First-principles data

crystal, space group, system, method, result, observed
tetragonal intermetallic Al4Nb7Mo, I4/mmm, -, r²SCAN, incompressibility 166 GPa, -
monoclinic intermetallic NbW3Al4, Pm, at the lattice parameters of Ti3NbAl4, MACE-MPA-0 (machine-learned potential), lowest zone-center optical phonon frequency (negative if imaginary) 60.82 cm⁻¹, -
trigonal TiPtS2Te2, P3m1, -, r²SCAN+rVV10, net magnetic moment μ 0.04 Bohr magnetons per atom, -
rhombohedral RbLaO2 (rubidium lanthanum oxide), R-3m, -, LDA, atomic volume 18.7 Å3/atom, volume = 19.82 Å³/atom (diffraction)
L10 VPt, -, -, PET-OMAD-S (machine-learned potential), Debye temperature derived from elastic moduli 446.1 K, -
Pb4SSeTe2, P3m1, -, SevenNet-l3i5 (machine-learned potential), lowest zone-center optical phonon frequency (negative if imaginary) 24.88 cm⁻¹, -
rhombohedral intermetallic Co2NiCu3Sn6, R-3, -, PBEsol, v_L (polycrystal) 4.559 km/s; S-wave velocity of the polycrystalline material 2.386 km/s; Debye temperature derived from elastic moduli 307.1 K, -
rhombohedral In4GaAs3Sb2, R3m, at p = 3 GPa, HSE06, theoretical energy gap 0.00 eV, -